Computed values

Be₂YNbSi₂ [P3̄m1, no. 164], (112̄0) slab, film thickness 3.7 Å by r2SCAN -> work function Φ 4.07 eV
Na₂BiSbO₄ [C2, no. 5], (100) slab, film thickness 8.8 Å by PBE -> E_surf 0.40 J m-2
CrFeBr₆ [R3, no. 146], two-dimensional (2D) nanosheet, 2-layer by LDA (remark: not the ground state) -> VBM depth below vacuum 6.29 eV
WSTe [P6̄m2, no. 187], Sb_Te center, on 1 of 8 sublattice sites by PBE+D3(BJ) -> cell length a 3.280 angstrom, c-axis lattice parameter 13.06 angstrom, average nearest-neighbor distance at the 3-coordinate dopant site 2.771 angstrom, volume change per atom -0.834 %
ordered Ta₀.₅Nb₀.₅As₀.₅P₀.₅ [Pc, no. 7], (010) slab, film thickness 4.8 Å by RPBE -> work function Φ 4.34 eV
Ga₂SbBi [I4̄2d, no. 122] by PET-MAD-S 1.6+D3(BJ) (machine-learned potential) -> volume per atom 30.0 Å^3/atom
D022 VPt₃ [I4/mmm, no. 139] by PBEsol -> volume per atom 14.4 Å^3/atom; vs observed: volume 14.36 Å³/atom (diffraction)
PbMgSeTe [R3m, no. 160], Al_Pb center, on 1 of 7 sublattice sites by LDA -> theoretical largest energy gap near the Fermi level 0.456 eV, theoretical electronic gap between occupied and empty levels 0.000 eV